{"formula": "Sn5SiGe6", "sg": "P31m", "xc": "DFT-r2SCAN", "Hill-averaged shear modulus G_H [GPa]": 38.81, "E_VRH [GPa]": 95.19, "largest normal-mode wavenumber at the simulation cell's Brillouin-zone center [1/cm]": 365.7, "alloy formation enthalpy from the P63mc parent compounds SiGe and SnGe [meV atom⁻¹]": 10.94, "Voigt-Reuss-Hill Poisson ratio ν_VRH": 0.226, "calculated Vickers hardness (empirical relation) [GPa]": 5.860}
{"formula": "MgCr2Se4", "sg": "Fd-3m", "xc": "DFT-PBEsol", "Hill-averaged shear modulus G_H [GPa]": 24.13, "E_VRH [GPa]": 65.19, "C11 [GPa]": 92.39, "C12 [GPa]": 63.01, "C44 [GPa]": 33.66, "maximum local spin moment [μ_B]": 2.806}
{"formula": "AlIn3Sb3As", "sg": "#160", "xc": "MACE-MPA-0 (machine-learned potential)", "Hill-averaged shear modulus G_H [GPa]": 19.13, "E_VRH [GPa]": 50.36, "largest normal-mode wavenumber at the simulation cell's Brillouin-zone center [1/cm]": 298.5, "alloy formation enthalpy from the P-43m parent compounds AlIn3As4 and AlIn3Sb4 [meV atom⁻¹]": 11.82, "Voigt-Reuss-Hill Poisson ratio ν_VRH": 0.316, "calculated Vickers hardness (empirical relation) [GPa]": 2.889}
{"formula": "CuInSTe", "sg": "#160", "xc": "PET-OMAD-S (machine-learned potential)", "Hill-averaged shear modulus G_H [GPa]": 14.73, "E_VRH [GPa]": 40.63, "C11 [GPa]": 80.18, "C12 [GPa]": 50.52, "C13 [GPa]": 39.74, "C33 [GPa]": 85.39}
{"formula": "Au3NbSe3S", "sg": "R3m", "xc": "PET-OMAD-S (machine-learned potential)", "Hill-averaged shear modulus G_H [GPa]": 21.03, "E_VRH [GPa]": 53.06, "largest normal-mode wavenumber at the simulation cell's Brillouin-zone center [1/cm]": 366.1}
{"formula": "Ni2GeSi", "sg": "#26", "xc": "PET-OMat-S (machine-learned potential)", "Hill-averaged shear modulus G_H [GPa]": 55.95, "E_VRH [GPa]": 149.0}
{"formula": "CoCu", "sg": "#194", "xc": "MEAM (force field)", "Hill-averaged shear modulus G_H [GPa]": 67.86, "E_VRH [GPa]": 182.6, "C11 [GPa]": 301.9, "C12 [GPa]": 148.5, "C13 [GPa]": 145.9, "C33 [GPa]": 288.1}
{"formula": "Ga5AsSb4", "sg": "I-4m2", "xc": "DFT-PBE", "remark": "doubtful", "Hill-averaged shear modulus G_H [GPa]": 29.00, "E_VRH [GPa]": 72.30, "C11 [GPa]": 89.78, "C12 [GPa]": 19.26, "C13 [GPa]": 33.40, "C33 [GPa]": 76.04}
{"formula": "GaAlSe3", "sg": "#9", "xc": "PET-OMat-S (machine-learned potential)", "Hill-averaged shear modulus G_H [GPa]": 13.48, "E_VRH [GPa]": 33.66, "Voigt-Reuss-Hill Poisson ratio ν_VRH": 0.249, "longitudinal acoustic velocity (polycrystalline average) [km/s]": 3.089, "polycrystalline shear wave velocity [km/s]": 1.786, "elastic Debye temperature θ_D [K]": 198.7}
{"formula": "Al4SiO8", "sg": "#12", "xc": "rigid-ion Morse (force field)", "Hill-averaged shear modulus G_H [GPa]": 100.2, "E_VRH [GPa]": 258.1, "Voigt-Reuss-Hill Poisson ratio ν_VRH": 0.288, "longitudinal acoustic velocity (polycrystalline average) [km/s]": 9.604, "polycrystalline shear wave velocity [km/s]": 5.237, "elastic Debye temperature θ_D [K]": 828.9}
{"formula": "Ca2Mg2CdO5", "sg": "#71", "xc": "MACE-MPA-0 (machine-learned potential)", "Hill-averaged shear modulus G_H [GPa]": 77.84, "E_VRH [GPa]": 192.9, "largest normal-mode wavenumber at the simulation cell's Brillouin-zone center [1/cm]": 544.3, "alloy formation enthalpy from the Immm parent compounds Mg4CdO5 and Ca4CdO5 [meV atom⁻¹]": 37.08, "Voigt-Reuss-Hill Poisson ratio ν_VRH": 0.239, "longitudinal acoustic velocity (polycrystalline average) [km/s]": 7.219}
{"formula": "HfSnSi2O8", "sg": "#71", "xc": "MACE-MPA-0 (machine-learned potential)", "Hill-averaged shear modulus G_H [GPa]": 128.1, "E_VRH [GPa]": 323.1, "largest normal-mode wavenumber at the simulation cell's Brillouin-zone center [1/cm]": 844.9, "alloy formation enthalpy from the Cmmm parent compounds SnSiO4 and HfSiO4 [meV atom⁻¹]": 4.023}
{"formula": "rock-salt PbSe", "sg": "Fm-3m", "xc": "WC", "Hill-averaged shear modulus G_H [GPa]": 28.70, "E_VRH [GPa]": 72.92, "C11 [GPa]": 135.1, "C12 [GPa]": 11.83, "C44 [GPa]": 16.23, "Voigt-Reuss-Hill Poisson ratio ν_VRH": 0.270, "experimental value": "shear modulus = 25.9 GPa (clausthalite), Young's modulus = 64.3 GPa (polycrystal, resonant ultrasound spectroscopy), C11 = 123.7 GPa (300 K), C12 = 19.3 GPa (rock salt, 298 K), C44 = 15.91 GPa (298 K), Poisson's ratio = 0.29 (300 K, ultrasonic pulse-echo)"}
{"formula": "GaAl3P2Sb2", "sg": "#160", "xc": "PET-OMAD-S+D3(BJ) (machine-learned potential)", "Hill-averaged shear modulus G_H [GPa]": 29.66, "E_VRH [GPa]": 77.44, "C11 [GPa]": 105.8, "C12 [GPa]": 46.02, "C13 [GPa]": 40.98, "C33 [GPa]": 130.6}
{"formula": "MnCoFe5Ni", "sg": "#123", "xc": "PET-OMat-S (machine-learned potential)", "Hill-averaged shear modulus G_H [GPa]": 73.30, "E_VRH [GPa]": 189.2, "C11 [GPa]": 270.8, "C12 [GPa]": 59.45, "C13 [GPa]": 122.1, "C33 [GPa]": 206.6}
{"formula": "CaSn3Se4", "sg": "#221", "xc": "DFT-PBEsol", "Hill-averaged shear modulus G_H [GPa]": 29.57, "E_VRH [GPa]": 75.26, "C11 [GPa]": 137.7, "C12 [GPa]": 13.89, "C44 [GPa]": 17.13}
{"formula": "Li4SeSO8", "sg": "#2", "xc": "SevenNet-0 (machine-learned potential)", "Hill-averaged shear modulus G_H [GPa]": 15.71, "E_VRH [GPa]": 41.05, "largest normal-mode wavenumber at the simulation cell's Brillouin-zone center [1/cm]": 1093, "alloy formation enthalpy from the P21/c parent compounds Li2SO4 and Li2SeO4 [meV atom⁻¹]": 3.542, "Voigt-Reuss-Hill Poisson ratio ν_VRH": 0.306, "longitudinal acoustic velocity (polycrystalline average) [km/s]": 4.809}
{"formula": "Si2GeC", "sg": "#24", "xc": "GFN1-xTB (tight binding)", "Hill-averaged shear modulus G_H [GPa]": 61.64, "E_VRH [GPa]": 157.4, "alloy formation enthalpy from the P-4m2 parent compounds Si3Ge and GeC3 [meV atom⁻¹]": 9.482}
{"formula": "NiCu4", "sg": "#166", "xc": "EAM (force field)", "Hill-averaged shear modulus G_H [GPa]": 55.18, "E_VRH [GPa]": 146.9, "C11 [GPa]": 240.0, "C12 [GPa]": 106.4, "C13 [GPa]": 86.04, "C33 [GPa]": 270.0}
{"formula": "Zn4Sn2SiGeN8", "sg": "#1", "xc": "PET-MAD-S 1.6 (machine-learned potential)", "Hill-averaged shear modulus G_H [GPa]": 87.40, "E_VRH [GPa]": 223.0, "largest normal-mode wavenumber at the simulation cell's Brillouin-zone center [1/cm]": 802.0, "alloy formation enthalpy from the Pc parent compounds Zn2SnSiN4 and Zn2SnGeN4 [meV atom⁻¹]": 2.181, "Voigt-Reuss-Hill Poisson ratio ν_VRH": 0.276, "longitudinal acoustic velocity (polycrystalline average) [km/s]": 6.797}
{"formula": "In2PSb", "sg": "#115", "xc": "PBEsol+D3(BJ)", "remark": "doubtful", "Hill-averaged shear modulus G_H [GPa]": 23.21, "E_VRH [GPa]": 61.45, "C11 [GPa]": 92.11, "C12 [GPa]": 35.86, "C13 [GPa]": 46.67, "C33 [GPa]": 80.99}
{"formula": "Hg2ZnTe3", "sg": "#44", "xc": "PET-OMat-S (machine-learned potential)", "Hill-averaged shear modulus G_H [GPa]": 15.89, "E_VRH [GPa]": 41.38, "Voigt-Reuss-Hill Poisson ratio ν_VRH": 0.302, "longitudinal acoustic velocity (polycrystalline average) [km/s]": 2.859, "polycrystalline shear wave velocity [km/s]": 1.522, "elastic Debye temperature θ_D [K]": 155.9}
{"formula": "SrCaOsH6", "sg": "#216", "xc": "PW91", "Hill-averaged shear modulus G_H [GPa]": 33.99, "E_VRH [GPa]": 84.52, "largest normal-mode wavenumber at the simulation cell's Brillouin-zone center [1/cm]": 1899, "alloy formation enthalpy from the Fm-3m parent compounds Sr2OsH6 and Ca2OsH6 [meV atom⁻¹]": 11.78, "Voigt-Reuss-Hill Poisson ratio ν_VRH": 0.243, "longitudinal acoustic velocity (polycrystalline average) [km/s]": 4.396}
{"formula": "AgHf2N3", "sg": "R-3m", "xc": "DFT-PBEsol", "Hill-averaged shear modulus G_H [GPa]": 51.80, "E_VRH [GPa]": 142.4, "C11 [GPa]": 316.3, "C12 [GPa]": 138.7, "C13 [GPa]": 102.8}